{"compound": "CaTaN₂", "space_group": "No. 166", "method": "DFT-PBE", "V/N [A^3/atom]": 12.2}
{"compound": "As₄S₇", "space_group": "No. 8", "method": "r²SCAN+D4", "V/N [A^3/atom]": 28.6}
{"compound": "LiAuF4", "space_group": "C2/c", "expt.": "LiAuF4 (P2/c): volume = 12.87 Å³/atom (diffraction)", "method": "DFT-HSE06", "V/N [A^3/atom]": 18.7}
{"compound": "KAgF2", "space_group": "P4/mmm", "method": "r²SCAN+rVV10", "V/N [A^3/atom]": 17.5}
{"compound": "Si₂B₂O₇", "space_group": "No. 5", "method": "DFT-r2SCAN", "V/N [A^3/atom]": 10.9}
{"compound": "Cs₂NaCoI₆", "space_group": "No. 225", "method": "DFT-r2SCAN", "V/N [A^3/atom]": 39.4}
{"compound": "Li3WO3F3", "space_group": "C2/m", "method": "r²SCAN+rVV10", "V/N [A^3/atom]": 9.6}
{"compound": "type-a potassium trifluorocuprate(II)", "expt.": "volume = 13.48 Å³/atom (diffraction)", "method": "r²SCAN+rVV10", "V/N [A^3/atom]": 13.0}
{"compound": "CaCu₂Se₂", "space_group": "No. 164", "method": "r²SCANh", "V/N [A^3/atom]": 19.6}
{"compound": "Gd₄O₅Se", "space_group": "No. 164", "method": "DFT-r2SCAN", "V/N [A^3/atom]": 16.0}
{"compound": "BaBeSi₂Te₆", "space_group": "No. 140", "method": "r²SCAN+rVV10", "V/N [A^3/atom]": 34.3}
{"compound": "SrCaMn₂O₆", "space_group": "No. 31", "method": "DFT-PBEsol", "V/N [A^3/atom]": 10.4}